Calculated properties

We ran r2SCAN meta-GGA on Fe2Co4NiPtB4 in Amm2 and found that its mean distance from Pt to its 15 nearest neighbours is 2.568 Å.
When Li₂PtCa in P4/mmm is calculated with r2SCAN meta-GGA, the density of states within about 0.2 eV of the Fermi level is 0.302 states/eV per atom, the Drude plasma energy (mean over directions) is 4.284 eV, the Drude plasma energy (in the basal plane) is 3.795 eV, the Drude plasma energy (along c) is 5.123 eV, the resistivity times mean free path, ρλ (mean over directions) is 19.62 10⁻¹⁶ Ω m² and the resistivity times mean free path, ρλ (in the basal plane) is 26.35 10⁻¹⁶ Ω m².
We ran WC on AlFeCuMo in P4mm and found that its computed band gap is 0.0 eV.
When AlMg in Pmmm is calculated with HSE06 hybrid DFT, the computed band gap is 0.0 eV. When AlMg (phase not stated) is measured, the band gap is 0 eV (metallic, no gap).
We ran DFT (PBEsol) on TaLaBa₂O₆ in C2/m (under 10 GPa pressure) and found that its computed smallest direct gap is 3.690 eV.
We ran r2SCAN+SOC on PdY₂Te in R3̄m and found that its density of states within about 0.2 eV of the Fermi level is 0.621 states/eV per atom and its mean Fermi velocity is 3.273 10⁵ m/s.
We ran HSE12s on VS (vanadium(II) sulfide) in Cm (remark: doubtful: a missing or small moment may come from starting with too little spin, or none) and found that its volume is 13 Å³ per atom. Experimentally, VS (P63/mmc) has a volume of 14.21 Å³/atom (diffraction).
We ran r2SCAN meta-GGA on tetragonal zirconium(IV) oxide and found that its shear modulus (Hill average) is 73.69 GPa, its Young's modulus (Hill average) is 196.1 GPa, its elastic constant C11 is 379.1 GPa, its elastic constant C12 is 228.3 GPa and its elastic constant C13 is 66.72 GPa. Experiment gives it a Young's modulus of 210 GPa (tetragonal, ceramic, approximate value, Y2O3-stabilised). Experiment gives ZrO2 (phase not stated) a shear modulus of 95 GPa (ceramic, 298 K, dense, CaO-stabilised).
When HfMoS3Te in P3m1 (+1.6% biaxial strain in the (0001) plane) is calculated with HSEsol, the computed band gap is 0.0 eV.
We ran DFT (PBEsol) on PdPtFe₂ in P4/mmm and found that its bulk modulus is 215 GPa.
We ran PET-MAD-S 1.6 (machine-learned potential) on Fr₅HBr₄ in I4/m and found that its volume is 47 Å³ per atom.
We ran r2SCAN meta-GGA on NbLuSe₄ in P2/c and found that its energy of formation is -1.2 eV per atom.
We ran r2SCAN meta-GGA on InSc₂C in R3̄m and found that its energy of formation is -0.7 eV per atom.
When ordered AgAlSeTe₀.₅S₀.₅ in P1 (under 4 GPa pressure) is calculated with r2SCAN meta-GGA (remark: without LO-TO splitting), the top optical phonon is 446 cm⁻¹.
When ordered In₀.₂Al₀.₈Sb₀.₂As₀.₈ in R3m ((112̄0) plane strained biaxially by -0.5%) is calculated with DFT (PBEsol), the lowest optical phonon at the zone centre (negative if imaginary) is 36.15 cm⁻¹.
When SnTl₂ZnP₄ in I4̄2m is calculated with HSE06 hybrid DFT, the highest zone-centre vibration of the computed cell is 338.1 cm⁻¹.
We ran r2SCAN+rVV10 on GaSb₃Se₄Te₂ in R3m (+1.6% biaxial strain in (0001), no Poisson relaxation) and found that its lowest optical phonon at the zone centre (negative if imaginary) is -31.81 cm⁻¹.
When ordered Al₂CS₀.₅Se₀.₅ in I4̄ (under +5.4% shear between [100] and [001]) is calculated with r2SCAN meta-GGA, the static permittivity is 10.
When Ca2InO3F in P4/nmm is calculated with DFT (PBEsol), the computed band gap is 2.2 eV.
We ran r2SCAN meta-GGA on Cu5Ge in R32 (+0.8% biaxial strain in the (0001) plane) and found that its lowest optical phonon at the zone centre (negative if imaginary) is 107.6 cm⁻¹.
When Bi₂O₂Se (bismuth oxyselenide) in I4/mmm (under 2.5 GPa pressure) is calculated with r2SCAN meta-GGA, the elastic constant C33 is 142.5 GPa, the elastic constant C44 is 17.02 GPa, the Poisson's ratio (Hill average) is 0.341, the longitudinal speed of sound in a polycrystal is 3.876 km/s, the transverse speed of sound in a polycrystal is 1.904 km/s and the elastic Debye temperature is 242.3 K. In experiments on Bi2O2Se (I4/mmm) at ambient pressure, the Poisson's ratio is 0.36, the longitudinal speed of sound is 3541 m/s and the transverse speed of sound is 1637 m/s.
We ran DFT (PBEsol) on PdP₂ (palladium diphosphide) in C2/c (-0.8% axial strain in the [001] direction) and found that its computed band gap is 0.2 eV. Experiment gives unstrained PdP2 (C2/c) a band gap of 0.65 eV.
When PbMgF₆ in Fm3̄m is calculated with PET-MAD-S 1.6 (machine-learned potential), the longitudinal speed of sound in a polycrystal is 5.388 km/s, the transverse speed of sound in a polycrystal is 2.862 km/s and the elastic Debye temperature is 373.6 K.
We ran TPSSh on TaTl₂RbO₄ in Cm and found that its computed smallest direct gap is 4.056 eV.
When ordered Zn₀.₅Mg₀.₅Se₀.₂₅Te₀.₇₅ in R3m is calculated with vdW-DF-cx, the energy of formation is -0.7 eV per atom.
We ran DFT (PBEsol) on Na₂KAs in Fm3̄m and found that its energy of formation is -0.4 eV per atom.
We ran PET-OMat-S (machine-learned potential) on CrPb2 in P6422 and found that its volume is 26 Å³ per atom.
We ran r2SCAN meta-GGA on ScHg₂CuTe₄ in Cm (remark: doubtful) and found that its hole mass (harmonic mean over directions) is 0.665 m_e.
When ordered Mg₀.₅Zn₀.₅S₀.₂₅Se₀.₇₅ in P3m1 is calculated with PBE0, the computed smallest direct gap is 3.317 eV.
When Mn3Ga2Al in Cmmm is calculated with DFT-LDA, the density of states within about 0.2 eV of the Fermi level is 0.549 states/eV per atom, the spin polarisation near the Fermi level is -29.63 % and the largest spin moment on one atom is 2.385 μB.
When InCuSi₂O₆ in R32 is calculated with DFT (PBEsol), the volume is 9 Å³ per atom.
We ran OFR2 on GaMo₂C MAX phase in P6₃/mmc (+1% axial strain in the [11̄00] direction) and found that its computed band gap is 0.0 eV. Experimentally, unstrained GaMo2C (MAX phase, P63/mmc) has a band gap of 0 eV (a metal, no gap).